cubic Hf3N4 (I-43d) | rVV10 | volume: 11.2 Å³/atom; vs measured: volume = 10.75 Å³/atom (diffraction)
K3YF6 (P21/c) | LAK | volume: 18.1 Å³/atom
Yb (Fm-3m) | revTPSS | volume: 32.0 Å³/atom; vs measured: Yb (P63/mmc): volume = 41.63 Å³/atom (diffraction)
Tl3VS4 (I-43m) | OFR2 | volume: 26.3 Å³/atom; vs measured: volume = 26.41 Å³/atom (diffraction)
BaCrO4 (Pnma) | r2SCAN | volume: 15.4 Å³/atom; vs measured: volume = 15.38 Å³/atom (diffraction)
orthorhombic PdS2 (Pbca) | PBE | volume: 22.5 Å³/atom; vs measured: volume = 18.99 Å³/atom (diffraction)
delta-S3Y2 | HSE06 | volume: 23.7 Å³/atom; vs measured: volume = 23.57 Å³/atom (293 K, diffraction)
Be4Si2O7(OH)2 (Cmc21) | PBEsol | volume: 8.9 Å³/atom; vs measured: volume = 8.94 Å³/atom (diffraction)
H-phase CSTi2 | revPBE | volume: 12.7 Å³/atom; vs measured: volume = 12.49 Å³/atom (diffraction)
Gd5Si3 (P6_3/mcm) | rev-vdW-DF2 | volume: 25.1 Å³/atom; vs measured: volume = 25.19 Å³/atom (diffraction)
In4Te3 (Pnnm) | PBEsol | volume: 31.1 Å³/atom; vs measured: volume = 31.62 Å³/atom (diffraction)
tetragonal Al3Zr | revTPSS | volume: 17.1 Å³/atom; vs measured: volume = 17.34 Å³/atom (diffraction)
double perovskite Ba2MgO6W | r2SCAN+rVV10 | volume: 13.2 Å³/atom; vs measured: volume = 13.35 Å³/atom (diffraction)
3R-Cl2Zr | rVV10 | volume: 21.9 Å³/atom; vs measured: volume = 21.33 Å³/atom (diffraction)
MnSn2 (I4/mcm) | LAK | volume: 24.4 Å³/atom; vs measured: volume = 20.13 Å³/atom (diffraction)
GaCl3 (C2/m) | PBE | volume: 37.6 Å³/atom; vs measured: volume = 29.31 Å³/atom (diffraction)
BaGa2Ge2O8 (P2_1/c) | PBE | volume: 16.4 Å³/atom; vs measured: volume = 15.61 Å³/atom (diffraction)
CsInTe2 (C2/c) | r2SCAN+rVV10 | volume: 42.9 Å³/atom; vs measured: volume = 42.56 Å³/atom (293 K, diffraction)
zabuyelite (Li2CO3) (C2/c) | PET-MAD (a learned potential that was trained on r2SCAN), at its own relaxed structure and not DFT's | volume: 9.6 Å³/atom; vs measured: volume = 9.74 Å³/atom (diffraction)
CoSb2O6 (P42/mnm) | vdW-DF2 | volume: 12.4 Å³/atom; vs measured: volume = 11.14 Å³/atom (diffraction)
Nd2Zr2O7 (Fd-3m) | LDA | volume: 13.4 Å³/atom; vs measured: volume = 13.86 Å³/atom (diffraction)
cotunnite-type Br2Pb | PBE0 | volume: 33.1 Å³/atom; vs measured: volume = 30.32 Å³/atom (diffraction)
BBi3O9Te (P6_3) | optB88-vdW | volume: 14.2 Å³/atom; vs measured: volume = 13.97 Å³/atom (293 K, diffraction)
cubic NiO | revTPSS | volume: 9.0 Å³/atom; vs measured: volume = 9.08 Å³/atom (diffraction)
RbCuZrS3 (Cmcm) | r2SCAN+D3 | volume: 22.1 Å³/atom
diaspore (AlO(OH)) (Pnma) | rev-vdW-DF2 | volume: 7.5 Å³/atom; vs measured: volume = 7.38 Å³/atom (diffraction)
I2Mo (Cmce) | PBE (remark: it relaxed far from the starting structure) | volume: 40.2 Å³/atom; vs measured: volume = 34.64 Å³/atom (diffraction)
calcite-type BO3V (R-3c) | r2SCAN+D3 | volume: 8.9 Å³/atom; vs measured: volume = 8.64 Å³/atom (diffraction)
ilmenite NiTiO3 (R-3) | revPBE | volume: 10.5 Å³/atom; vs measured: volume = 10.08 Å³/atom (diffraction)
F4OW (P-1) | PET-MAD (a learned potential that was trained on r2SCAN), at its own relaxed structure and not DFT's | volume: 14.7 Å³/atom; vs measured: F4OW (C2/m): volume = 14.86 Å³/atom (diffraction)
Cr2MgO4 (Fd-3m) | RPBE | volume: 10.8 Å³/atom; vs measured: volume = 10.32 Å³/atom (293 K, diffraction)
GaS9SbSm4 (Aea2) | SCAN | volume: 22.9 Å³/atom; vs measured: volume = 22.52 Å³/atom (293 K, diffraction)